First-principles data

crystal & symmetry & system & method & result & experiment \\
\hline
CaSi2O5 & Pnma & - & r²SCAN+rVV10 & compression modulus 65 GPa & CaSi2O5 (C2/c): bulk modulus = 178.2 GPa (single crystal, single-crystal X-ray diffraction to 5.9 GPa) \\
trigonal As1 Ge1 O6 Sc1 & P312, no. 149 & - & r²SCAN+rVV10 & theoretical density 5.22 g cm⁻³; E$_{compound}$ − E$_{competing}$ phases 15 meV per atom; cohesive energy per atom 5.47 eV per atom & - \\
orthorhombic F3 O6 Sb1 Ta2 & I222, no. 23 & - & PBEsol & theoretical density 5.79 g cm⁻³; E$_{compound}$ − E$_{competing}$ phases 32 meV per atom & - \\
NaY3C2 & P63/mmc & dilute O solute & r2SCAN & C-site substitutional solution enthalpy of O -6.16 eV; enthalpy of solution of O substituting for C at the solubility limit 0.41 eV; volume change per O atom substituting for C -9.7 Å^3 & - \\